Simulation summary

ordered Hf0.5Zr0.5Se1.5Te0.5 (space group P3m1); optB88-vdW; calculated band gap: 0.00 eV
SnTiSi2O8 (space group I-4m2); HSE06 hybrid DFT; calculated band gap: 4.52 eV
V6AlSb (space group Pm-3); DFT (PBEsol); calculated band gap: 0.00 eV
ordered Ta0.25Nb0.75P (space group C2), +2.25% uniaxial strain along [100]; HSE06 hybrid DFT; calculated band gap: 0.00 eV
ScTaPd2Ga2 (space group Pmc2_1); r2SCAN+rVV10; calculated band gap: 0.00 eV
MnVAsBi (space group P3m1); r2SCAN meta-GGA; calculated band gap: 0.00 eV
MgO; r2SCAN meta-GGA; calculated band gap: 5.68 eV [experimental value: band gap = 7.8 eV]
LaTaO4 (space group P-4m2), on the lattice of LuTaO4; DFT (PBEsol); calculated band gap: 1.38 eV
MgPbGe2N4 (space group Cm), at 10 GPa; PBE+D3; calculated band gap: 1.04 eV
ordered Zr0.75Ti0.25O2 (space group P-4m2); DFT (PBEsol); calculated band gap: 2.29 eV
ordered Cs0.75Rb0.25 (space group Fm-3m), -1% biaxial strain in the (111) plane; r2SCAN meta-GGA; calculated band gap: 0.00 eV
Ni2AgInBi (space group P3m1); LAK; calculated band gap: 0.00 eV
VPt2Se6 (space group C2/m), -3% biaxial strain in the (001) plane; PBE+D3(BJ); calculated band gap: 0.00 eV
TiV3O8 (space group P2/m); SCAN; calculated band gap: 0.00 eV
HfSn2SiO8 (space group Cmmm), +3% biaxial strain in the (001) plane, other dimensions held; DFT (PBE); calculated band gap: 1.17 eV
Au5CuSn6 (space group P-3m1), +1.6% biaxial strain in the (0001) plane; DFT (PBEsol); calculated band gap: 0.00 eV
Fe5Co3Pt2 (space group R-3m); r2SCAN meta-GGA; calculated band gap: 0.00 eV
GaSb (space group P4/mmm); WC; calculated band gap: 0.00 eV [experimental value: GaSb (sphalerite, F-43m): band gap = 0.68 eV (298 K)]
SrHfSb6 (space group Cm), at 3 GPa; RPBE; calculated band gap: 0.00 eV
ZrMo3Te8 (space group Pm); vdW-DF-cx; calculated band gap: 0.00 eV
ordered Ga0.5Al0.5NO4 (space group C2), +1.6% biaxial strain in the (001) plane; HSE06@PBE; calculated band gap: 6.19 eV
BaGa2ZrO6 (space group P4/mmm); PBE0@PBE; calculated band gap: 4.14 eV
SnSi5C6 (space group P3m1), +1.5% biaxial strain in the (10-10) plane; mBJ; calculated band gap: 1.45 eV
CdMnS2 (space group P3m1); DFT-LDA (remark: not the ground state); calculated band gap: 0.31 eV [experimental value: Mn0.5Cd0.5S (alloy): optical gap = 2.24 eV (powder, direct-gap plot, (αhν)^2, diffuse reflectance Tauc plot)]
PbHg4Se5 (space group I4/mmm), at 3 GPa; DFT (PBE); calculated band gap: 0.00 eV
Al3As2Sb (space group I-4m2); GW (G0W0@PBE); calculated band gap: 1.81 eV
MgB2SnO6 (space group R-3); DFT (PBEsol); calculated band gap: 3.79 eV
In2SSe2 (space group P-3m1), +1% biaxial strain in the (0001) plane; HSE06 hybrid DFT; calculated band gap: 0.73 eV
SrSnHfTiO6 (space group F-43m); HSE06 hybrid DFT; calculated band gap: 3.51 eV
Be5CdO6 (space group Cm), on the lattice of Be5ZnO6; HSEsol; calculated band gap: 5.28 eV
tetragonal spinel LiZnNbO4, -1% biaxial strain in the (100) plane; DFT (PBE); calculated band gap: 2.95 eV
TiNi (space group P4/nmm), +1% biaxial strain in the (001) plane; DFT-LDA; calculated band gap: 0.00 eV [experimental value: unstrained TiNi (phase not stated): band gap = 0 eV (metallic, no gap)]